Q: What does r²SCAN give for the La-Co-Sn compound La4CoSn8 in Pmm2?
A: The bulk modulus B is 55 GPa.

Task: estimate the r2SCAN+rVV10 result for Mg3Si4O10(OH)2 in P-1.
Answer: bulk modulus B 58 GPa
As measured, Mg3Si4O10(OH)2 (P-1) has a bulk modulus of 35.5 GPa (talc, isothermal, Birch-Murnaghan fit, in situ P-V-T diffraction).

Task: estimate the r²SCAN result for FeCo2Al4 in I4/mmm.
Answer: bulk modulus B 133 GPa

Task: estimate the PBEsol result for HfRhSi in Pnma.
Answer: bulk modulus B 205 GPa

Q: What does r²SCAN give for the Sm-Mg-Zn compound Sm2Mg2Zn15 in R-3m?
A: The bulk modulus B is 85 GPa.

Q: What does r2SCAN+rVV10 give for As7In24Te24W in Cm?
A: The bulk modulus B is 33 GPa.

Q: What does r²SCAN give for Hf2TiC3 in P-3m1?
A: The bulk modulus B is 247 GPa.

Task: estimate the r²SCAN result for α-PbO2-type GeO2.
Answer: bulk modulus B 263 GPa
Experimentally, it has a bulk modulus of 256 GPa (powder, diamond-anvil X-ray diffraction).

Q: What does r2SCAN+rVV10 give for marcasite-type RuAs2 in Pnnm?
A: The bulk modulus B is 168 GPa.

Task: estimate the PBEsol result for SbSi2Ti5 in I4/mcm.
Answer: bulk modulus B 138 GPa

Q: What does r²SCAN give for H3NNaO3P in P6_3?
A: The bulk modulus B is 44 GPa.

Q: What does r2SCAN+rVV10 give for CuPtS2Sb in Pnma?
A: The bulk modulus B is 97 GPa.

Task: estimate the r2SCAN+U+rVV10 result for elpasolite Cl6Cs2MoNa.
Answer: bulk modulus B 27 GPa

Q: What does r2SCAN+rVV10 give for LiN2 in P63/mmc?
A: The bulk modulus B is 59 GPa.

Q: What does r2SCAN+rVV10 give for Sc3P2 in Pnma?
A: The bulk modulus B is 102 GPa.

Q: What does r2SCAN+rVV10 give for Li2Mn3I8 (lithium manganese iodide) in R-3m?
A: The bulk modulus B is 22 GPa.